Calculated properties

orthorhombic AgCu2PS4 in Pmn21, No. 31 / PBEsol / formation energy -0.3 eV/atom
tetragonal lithium tantalum oxide (Li3TaO4) in I-42m, No. 121, lattice fixed to that of Li3VO4 / DSH / theoretical band gap 9.2 eV; vs experiment: unstrained Li3TaO4 (alloy, Fm-3m): band gap 4.65 eV
trigonal francium potassium silver telluride (FrKAg2Te2) in P-3m1, No. 164 / PBEsol / elastic constant C13 11.61 GPa / elastic constant C33 27.42 GPa / elastic constant C44 11.99 GPa / Poisson's ratio (Hill average) 0.262 / longitudinal speed of sound in a polycrystal 2.817 km/s / transverse speed of sound in a polycrystal 1.601 km/s
orthorhombic Sr2GeO4 in Ama2, No. 40 / LDA / theoretical smallest direct gap 3.179 eV
rhombohedral magnesium cadmium mercury selenide (MgCdHg3Se5) in R3m, No. 160 / PBEsol / elastic constant C44 12.39 GPa / Poisson's ratio (Hill average) 0.370 / longitudinal speed of sound in a polycrystal 3.223 km/s / transverse speed of sound in a polycrystal 1.465 km/s / elastic Debye temperature 161.6 K
α-cristobalite GeO2, uniaxial strain ε = +2.25% along [100] / HISS / volume 16 Å³/atom; vs experiment: unstrained GeO2 (P42/mnm): volume 9.23 Å³/atom (diffraction)
Ta2GaC in R3m / r2SCAN / density of states within about 0.2 eV of the Fermi level 0.328 states/eV per atom / mean Fermi velocity 5.773 10⁵ m/s
tetragonal Si5CGe4 in I-4m2, No. 119 / MACE-MPA-0 (machine-learned potential) / volume 19 Å³/atom
tetragonal intermetallic TiPt8 in I4/mmm, No. 139 / optB88-vdW / density of states within about 0.2 eV of the Fermi level 0.963 states/eV per atom
Ag2ZnSiS2Te2 in Fmm2 / PET-OMAD-S (machine-learned potential) (remark: without LO-TO splitting) / highest zone-center phonon frequency 426 cm-1
D019 MoRh3 in P63/mmc / OFR2 / theoretical band gap 0.0 eV
monoclinic Tl2In3P3S3 in Pm, No. 6 / PBEsol / shear modulus (Hill average) 12.85 GPa / Young's modulus (Hill average) 34.20 GPa / highest zone-centre vibration of the computed cell 345.0 cm⁻¹ / energy of mixing from In5P3S3 and Tl5P3S3 in the Pmm2 structure 6.276 meV/atom / Poisson's ratio (Hill average) 0.331 / longitudinal speed of sound in a polycrystal 3.098 km/s
orthorhombic intermetallic AuNiAgIn in F222, No. 22 / vdW-DF-cx / density of states within about 0.4 eV of the Fermi level 0.555 states/eV per atom / energy of mixing from AuAg2In and AuNi2In in the I-4m2 structure 77.68 meV/atom
tetragonal Cs2TiBr4Cl2 in I4/mmm, No. 139 / r2SCAN (remark: doubtful) / hole mass (harmonic mean over directions) 1.249 m_e
orthorhombic Ag2CdSnS2Se2 in Fmm2, No. 42 / r2SCAN / mean electron effective mass 0.08 m_e
rhombohedral barium indium tin oxide (BaIn2SnO6) in R3, No. 146 / r2SCAN / mean electron effective mass 0.23 m_e